Computed values

According to HSE06 hybrid DFT, Cs₂AuCl (No. 123) has a theoretical minimum vertical band gap of 3.240 eV.

According to GLLB-SC, MgTe (magnesium telluride) (No. 216) (ε_biax = -2% in the (111) plane) has a theoretical minimum vertical band gap of 4.496 eV. In experiments on unstrained MgTe (F-43m), the band gap is 3.6 eV.

At the RS-DDH level, MgZnO₂ (No. 166) shows a theoretical minimum vertical band gap of 5.536 eV. Experiment gives MgZnO2 (alloy, P63mc) a band gap of 4.5 eV (film).

At the PBEsol+D3(BJ) level, GeC (germanium carbide) (No. 166) (-1.5% biaxial strain parallel to (0001), zero out-of-plane strain) (remark: doubtful: the gap is so narrow that the bands may be crossed or inverted) shows a theoretical minimum vertical band gap of 2.040 eV.

According to DFT (PBEsol), Cs₃AsO₄ (cesium orthoarsenate) (No. 173) has a theoretical minimum vertical band gap of 2.701 eV.

At the DFT (PBEsol) level, ilmenite LN (ε_biax = +2% in the (11-20) plane) shows a theoretical minimum vertical band gap of 3.907 eV. Experiment gives unstrained LiNbO3 (R3c) a smallest direct gap of 4.3 eV (single crystal, 298 K, direct transition).

According to HSE06 hybrid DFT, CdHgZn2S4 (R3m) (-1.5% uniaxial strain along [11-20]) has a theoretical minimum vertical band gap of 1.611 eV, a ΔE vs. the undeformed cell of 1.046 meV per atom and a σ (uniaxial, tension positive) of -0.985 GPa.

According to GW (G0W0@PBE), AlP (P42/mnm) (+3% biaxial strain in the (100) plane, other dimensions held) has a theoretical minimum vertical band gap of 2.408 eV. As measured, unstrained AlP (cubic, F-43m) has a smallest direct gap of 3.6 eV (4.2 K, at Γ point).

According to v2-sregTM, C (Fd-3m) (-1% uniaxial strain along [110]) has a theoretical minimum vertical band gap of 5.539 eV. Experiment gives unstrained C (diamond, Fd-3m) a smallest direct gap of 7.3 eV (298 K).

According to PBE0, RbO₂Cl (No. 63) (shear strain of +5.4% between the [001] and [100] directions) has a theoretical minimum vertical band gap of 5.530 eV.

At the TASK level, NiAs-type MgSe (P63/mmc) shows a theoretical minimum vertical band gap of 4.784 eV. In the lab, MgSe (zinc blende, F-43m) shows a band gap of 4.05 eV (300 K).

According to optB86b-vdW, Y3Se2SF3 (R32) has a theoretical minimum vertical band gap of 1.555 eV.